Benchmark for Cs2PtCl6 (Fm-3m)

### Lattice constant a
| source | value | notes |
|---|---|---|
| expt. | 10.215 Å | cubic |
| expt. | 10.19 Å | powder |
| HSE | 10.49 Å | calculated |
| GGA-PBE | 10.58 Å | calculated |

### Volume
| source | value | notes |
|---|---|---|
| expt. | 29.41 Å³/atom | diffraction |
| expt. | 29.35 Å³/atom | diffraction |
| mBEEF | 32.31 Å³/atom | calculated |
| GGA-PBEsol | 29.48 Å³/atom | calculated |
| r²SCAN | 30.59 Å³/atom | calculated |
| SCAN | 29.84 Å³/atom | calculated |
| GGA-PBE | 32.97 Å³/atom | calculated |
| HSE | 32.08 Å³/atom | calculated |
| LDA | 26.67 Å³/atom | calculated |
| PET-MAD-S 1.6 (machine-learned potential) | 30.68 Å³/atom | calculated |
| SevenNet-l3i5 (machine-learned potential) | 32.62 Å³/atom | calculated |
| TPSS | 33.71 Å³/atom | calculated |
| MACE-MPA-0 (machine-learned potential) | 34 Å³/atom | calculated |

### Highest zone-center phonon (calculated without LO-TO splitting)
| source | value | notes |
|---|---|---|
| expt. | 335 cm⁻¹ | powder, Raman |
| expt. | 338.9 cm⁻¹ | low-temperature Raman |
| GGA-PBE | 317.1 cm⁻¹ | calculated |
| r²SCAN | 331 cm⁻¹ | calculated |
| GGA-PBEsol | 334.2 cm⁻¹ | calculated |

### Band gap
| source | value | notes |
|---|---|---|
| expt. | 2.16 eV | optical gap, powder |
| PBE+SOC | 1.85 eV | calculated |
| SCAN | 2.41 eV | calculated |
| GGA-PBEsol | 1.96 eV | calculated |
| GW (G₀W₀@PBE) | 4.49 eV | calculated |
| AM05 | 1.97 eV | calculated |
| LDA | 1.74 eV | calculated |
| HSE | 3.60 eV | calculated |
| GGA-PBE | 2.02 eV | calculated |
| TPSS | 2.27 eV | calculated |
| r²SCAN | 2.29 eV | calculated |
| HSE06@PBE | 3.44 eV | calculated |
| mBEEF | 2.49 eV | calculated |
| HSEsol | 3.54 eV | calculated |

### Density
| source | value | notes |
|---|---|---|
| expt. | 4.197 g/cm³ | - |
| GGA-PBE | 3.77 g/cm³ | calculated |
| HSE | 3.875 g/cm³ | calculated |